With r2SCAN, we obtain for hexagonal AlB$_{3}$O$_{6}$ (P6$_{3}$/m, hexagonal) a density of 2.47 g/cm³, an energy above competing phases of 45 meV/atom and a cohesive energy of 6.60 eV/atom.
With r2SCAN, we obtain for the (10$\bar{1}$4) face of rhombohedral LuTaC$_{2}$ (lutetium tantalum carbide) (R$\bar{3}$m, rhombohedral) a surface energy of 1.6 J/m2.
With r2SCAN, we obtain for monoclinic LiSc$_{3}$As$_{2}$TeS (P2$_{1}$/m, monoclinic) a density of 4.32 g/cm³, an energy above competing phases of 34 meV/atom, a cohesive energy of 4.70 eV/atom and a states at Fermi level of 0.07 per eV per atom.
With HSE06, we obtain for hexagonal ScTa$_{3}$O$_{6}$ (scandium tantalum oxide) (P6$_{3}$/mcm, hexagonal) a computed band gap of 1.8 eV.
With HSE06, we obtain for rhombohedral NaGa$_{3}$N$_{3}$H (R3m, rhombohedral) a formation energy of -0.4 eV/atom.
With phonons alone in r²SCAN, at 300 K, we obtain for hexagonal MgTiB$_{4}$ (magnesium titanium boride) (P6/mmm, hexagonal) (spin-orbit: if heavy) a phonon-limited resistivity at 300 K of 9.94 μΩ cm and a mean free path of electrons at 300 K in r2SCAN, with any correction for spin-orbit coupling of 23.5 nm.
With r²SCAN+rVV10, we obtain for La8GeSb5 (I-4) a width of the hyperbolic range of photon energy of 0.00 eV, a chroma C* of 7, a lightness L* of 65, a redness a* of -1, a yellowness b* of -7 and a least plasma energy over polarisations of 1.65 eV.
With HSE06, we obtain for tetragonal Ag$_{2}$AlBO$_{4}$ (I$\bar{4}$, tetragonal) a computed band gap of 2.5 eV.
Calculations on MnFe3Ga (P21/m) with r2SCAN yield a largest atomic moment of 3.38 μB, a magnetisation of 2.05 T, a size of the spin polarisation at Fermi level of 28 % and a lead of parallel spins over the best other order of 71 meV per magnetic atom.
Calculations on tetragonal Mg$_{7}$NiO$_{8}$ (magnesium nickel oxide) (P4/mmm, tetragonal) with r²SCAN+U yield a largest atomic moment of 1.66 μB, a magnetisation of 0.00 T and a lead of parallel spins over the best other order of -84 meV per magnetic atom.
Calculations on the (10-13) surface of Y7In2CN4 (P-3m1) with r2SCAN yield a surface energy of 1.1 J/m2.
Calculations on orthorhombic As$_{2}$S$_{3}$ (Pnma, orthorhombic) with r²SCAN+rVV10 yield a volume of 22 Å³/atom. As measured, As2S3 (P21/c) has a volume of 23.14 Å³/atom (diffraction).
With r2SCAN, we obtain for monoclinic GaAlS$_{3}$ (gallium aluminum sulfide) (Cc, monoclinic) a shear modulus of 26 GPa and a Young's modulus of 63 GPa.
Calculations on monoclinic ZrW$_{2}$O$_{8}$ (zirconium tungsten oxide) (C2/c, monoclinic) with vdW-DF3-opt2 yield a formation energy of -2.6 eV/atom.
Calculations on orthorhombic Ta$_{5}$W$_{4}$B$_{2}$ (tantalum tungsten boride) (Cmmm, orthorhombic) with r2SCAN yield a volume of 15 Å³/atom.
With r2SCAN, we obtain for the (121) surface of SrTiO3 (Ima2) a surface energy of 1.2 J/m2.
With r²SCAN, from the optical spectrum, we obtain for cubic InAl$_{2}$S$_{4}$ (indium aluminum sulfide) (Fd$\bar{3}$m, cubic) a plasma energy of the free electrons of 3.45 eV.
With PBEsol, we obtain for half-Heusler MgAgAs a bulk modulus of 69 GPa.
Calculations on monoclinic GeS (P2$_{1}$/m, monoclinic) with r²SCAN+rVV10 yield a formation energy of -0.3 eV/atom. As measured, GeS (orthorhombic, Pnma) has a formation enthalpy of -69 kJ/mol.
Calculations on the (101) face of monoclinic LiBaYCd$_{3}$Sb$_{4}$ (P2$_{1}$/m, monoclinic) with r2SCAN yield an ionization energy of 3.9 eV.
With DD-RSH-CAM with spin-orbit coupling, we obtain for orthorhombic BiAuO$_{3}$ (bismuth gold oxide) (Pbcm, orthorhombic) a computed band gap of 2.3 eV.
Calculations on CaTh3P3 (Pm-3m) with r2SCAN yield a volume of 27 Å³/atom.
Calculations on cubic Ni$_{5}$Be$_{4}$Si$_{4}$ (nickel beryllium silicide) (P$\bar{4}$3m, cubic) with r2SCAN yield a volume of 11 Å³/atom.
Calculations on orthorhombic ScGe (scandium germanide) (Pnma, orthorhombic) (spin-orbit: if heavy) with r²SCAN with the coupling to phonons yield a Sommerfeld coefficient γ in r2SCAN, with any correction for spin-orbit coupling of 2.44 mJ/(mol K²).